Crystal & Space group & Case & experimental value & Functional & Remark & Result \\
\hline
Ag2CdSiS4 & I-42m & (001) slab & - & r2SCAN & - & VBM depth below vacuum 5.22 eV \\
Ga4SnSb2Te & I-42m & - & - & r2SCAN+rVV10 & - & lattice thermal conductivity along the most conductive direction at 300 K (BTE, r2SCAN) 14.80 W/(m K) \\
Ti3SiO & Cmcm & - & - & r2SCAN & - & formation energy from the elements -1.60 eV atom⁻¹ \\
SrBe3O4 & P-62c & (10-10) slab & - & r2SCAN & - & surface energy σ 1.29 J/m^2 \\
Pb2Tm6MnS14 & P3 & - & - & HSE06 & 4f levels left out & computed smallest valence-to-conduction band separation at the same k-point 1.24 eV \\
VFeAs2 & Pmc21 & - & - & r2SCAN & - & modulus of elasticity in shear 70 GPa; Young modulus 166 GPa \\
CaSc2O4 & Pnma & - & - & Boltzmann equation in r2SCAN & - & Wigner coherence term as a fraction of the total lattice thermal conductivity at 300 K (r2SCAN, Boltzmann transport) 9.72 %; anisotropy factor κ_lat(max)/κ_lat(min) at T = 300 K from the BTE with the r2SCAN meta-GGA 2.39; lattice thermal conductivity along the least conductive direction at 300 K (BTE, r2SCAN) 4.78 W/(m K); mean relative phonon linewidth at 300 K (BTE, r2SCAN) 1.84 %; average lattice thermal conductivity at 300 K from the Boltzmann transport equation with r2SCAN 7.02 W/(m K); r2SCAN orientationally averaged lattice thermal conductivity κ_lat for 20 nm grains at 300 K 3.84 W/(m K) \\
M-YTaO4 & C2/c & - & optical gap = 5.0 eV (single crystal, absorption edge from Tauc plots of polarized transmittance), band gap = 5.0 eV (transmittance); YTaO4 (phase not stated): density = 7.5 g/cm³ (Nb-activated phosphor) & HSE06 & - & computed smallest valence-to-conduction band separation at the same k-point 5.92 eV; computed band-gap energy (incl. SOC) 5.74 eV; crystal density 7.56 g/cc; E_compound − E_competing phases 6 meV/atom \\
Na5Ca2 & R-3m & (10-14) surface & - & r2SCAN & - & surface energy σ 0.31 J/m^2 \\
BaTi(PO4)2 & C2/c & temperature: 300 & - & HSE06 & - & lattice thermal conductivity along the c axis at 300 K (BTE, HSE06) 1.66 W/(m K) \\
MgHg2Se3 & Imm2 & - & - & HSE06 & - & κL along a at 300 K (HSE06, BTE) 1.58 W/(m K); HSE06-BTE κl ∥ b at 300 K 0.89 W/(m K); lattice thermal conductivity along the c axis at 300 K (BTE, HSE06) 1.17 W/(m K); thermal-conductivity-weighted median phonon mean free path at 300 K from HSE06 BTE calculations 50.7 nm; HSE06-BTE average κ_lat at 300 K with no isotope scattering 1.22 W/(m K); four-phonon scattering rate normalized to the total rate for heat-carrying phonons at 300 K (BTE at the HSE06 level) 32.0 % \\
double perovskite Ba2InSbO6 & - & - & - & HSE06 & - & computed VBM–CBM gap 2.71 eV \\
Co2Ge & Pnma & - & - & PBEsol & - & magnetic moment 0.25 Bohr magnetons per atom \\
Sr2RhC2 & P-3m1 & - & - & r2SCAN, quasi-harmonic to first order & - & mean linear thermal expansion coefficient at 300 K from r2SCAN 10.83 ×10⁻⁶ K⁻¹; mean linear CTE (300–1000 K, r2SCAN) 11.7 ×10⁻⁶ K⁻¹; r2SCAN-calculated mean Grüneisen constant at 300 K 1.16; r2SCAN thermal pressure coefficient at 300 K 1.92 MPa/K \\
GdTa7O19 & P-6c2 & - & - & r2SCAN & - & average volume per atom 12.4 Å³/atom \\
Hg2WO4 & C2/c & (13-1) slab & - & r2SCAN & - & surface energy σ 0.34 J/m^2 \\
BaBiO(BO3) & Pnma & - & - & r2SCAN with independent particles and HSE06's gap & - & νd 32.0; variation of the optical absorption onset with polarisation 0.22 eV; electronic contribution to the relative permittivity at the independent-particle level 3.72; photovoltaic efficiency limit for an absorber thickness of 500 nm 0.0 %; linear absorption coefficient at a wavelength of 589 nm 0.00 per μm \\
Mg3WO6 & P21/c & - & - & r2SCAN, harmonic & - & lowest Γ-point optical phonon frequency (r2SCAN, negative if imaginary) -64 cm⁻¹; highest zone-centre mode frequency from r²SCAN, neglecting LO–TO splitting 834 cm⁻¹; r2SCAN minimum phonon frequency ω_min over cell-doubling modes (< 0 if imaginary) 33 cm⁻¹; r2SCAN most negative phonon frequency (0 if no imaginary modes) -64 cm⁻¹; upper limit of the r2SCAN phonon spectrum 851 cm⁻¹ \\
double perovskite Sr2GdRuO6 & - & - & - & r2SCAN & without scattering by spins & κL along a at 300 K (BTE, r2SCAN) 2.87 W/(m K); lattice thermal cond. κ_latt ∥ b (T = 300 K, r2SCAN, Boltzmann eq.) 2.89 W/(m K); κL,c(300 K) from DFT (r2SCAN) + phonon BTE 2.99 W/(m K); r2SCAN-BTE orientationally averaged lattice thermal conductivity at 300 K in the isotopically pure limit 3.03 W/(m K); lattice thermal conductivity along the most conductive direction at 300 K (BTE, r2SCAN) 3.36 W/(m K) \\
CaNiSi2O6 & C2/c & - & volume = 10.88 Å³/atom (diffraction) & r2SCAN+U & - & average volume per atom 10.9 Å³/atom \\
SnTaS2 & P63/mmc & - & volume = 20.49 Å³/atom (diffraction) & PBEsol & - & average volume per atom 20.4 Å³/atom \\
Sc5GeTe4 & I4/m & - & - & r2SCAN+rVV10 & - & incompressibility 69 GPa \\
Hf5GaSn3 & P63/mcm & - & - & PBEsol & - & crystal density 12.05 g/cc; E_compound − E_competing phases -58 meV/atom; N(EF) 0.58 per eV per atom \\
Cd3PI2Cl & Pm & - & - & r2SCAN+rVV10 & - & crystal density 4.93 g/cc; E_compound − E_competing phases 36 meV/atom; atomisation energy per atom 2.31 eV atom⁻¹ \\
Ca5CdO6 & C2/m & temperature: 300 & - & r2SCAN & - & lattice thermal conductivity along the most conductive direction at 300 K (BTE, r2SCAN) 9.65 W/(m K); r2SCAN-BTE orientationally averaged lattice thermal conductivity at 300 K in the isotopically pure limit 8.41 W/(m K); four-phonon contribution to the total scattering rate of heat-carrying phonons at 300 K (BTE, r2SCAN) 10.0 %; phonon mean free path at which the normalized cumulative κL reaches 0.5 (BTE with r2SCAN, T = 300 K) 55.4 nm; κL along a at 300 K (BTE, r2SCAN) 9.15 W/(m K); lattice thermal cond. κ_latt ∥ b (T = 300 K, r2SCAN, Boltzmann eq.) 7.37 W/(m K) \\
Ca2HgZnS4 & I-42m & (101) surface & - & r2SCAN+rVV10 & may be polar & surface energy σ 0.91 J/m^2 \\
Sc3MgIr2 & P-3m1 & - & - & r2SCAN & - & average volume per atom 17.8 Å³/atom \\
RbNaSnTe5 & I4/mcm & - & - & r2SCAN+rVV10 & - & computed VBM–CBM gap 0.69 eV \\
SrLaZnRuO6 & Pc & - & - & r2SCAN & without LO-TO splitting & ω_max(Γ) 711 cm⁻¹ \\
ordered InAs0.875P0.125 & F-43m & - & - & r2SCAN & - & high-frequency dielectric constant ε∞ (r2SCAN) 12.81 \\
KGe2N3 & Cmc21 & - & - & r2SCAN & - & formation energy from the elements -0.27 eV atom⁻¹ \\
La2ZnO4 & Cmce & - & - & HSEsol & - & formation energy from the elements -2.96 eV atom⁻¹ \\